First-principles data

At the HSE06 level, TlCrF6 [R-3] (+0.75% biaxial strain in the (0001) plane) shows a net magnetic moment μ of 0.38 Bohr magnetons per atom.

At the PBEsol level, Al3FeHf3Pt2 [P-62m] shows an average volume per atom of 16.5 Å3/atom.

According to HSE06, Ga3In2Sb5 [Cm] has a calculated band-gap energy of 0.47 eV. Experimentally, Ga0.6In0.4Sb (alloy, F-43m) has a band gap of 0.4 eV (polycrystal, 300 K, electrical and optical).

According to HSE06, HfO6Sr2Ti [P4/mmm] (at 7.5 GPa) has a cell parameter a of 3.969 Å, a lattice constant c of 7.870 Å, a ρ of 6.665 g cm⁻³, a nearest-neighbor distance averaged over all atoms of 2.106 Å, a smallest first-neighbour distance of strontium of 2.733 Å and a longest center-to-vertex distance in the Sr coordination polyhedron of 2.857 Å.

At the mTASK level, Al7As4Sb3 [R3] (+0.8% uniaxial strain along [0001]) shows a calculated band-gap energy of 2.41 eV. Measurements on Al7As4Sb3 (alloy, F-43m) find a band gap of 1.64 eV (film, photocurrent spectrum).

At the PBEsol level, B6Ta2W [R-3m] shows an average volume per atom of 8.9 Å3/atom.

At the r2SCAN level, LaPdSi2 [Cmcm] shows an average volume per atom of 19.7 Å3/atom.

At the SCAN0 level, Al3AuO6 [P-1] (at 2 GPa) shows a calculated min. direct gap of 4.714 eV.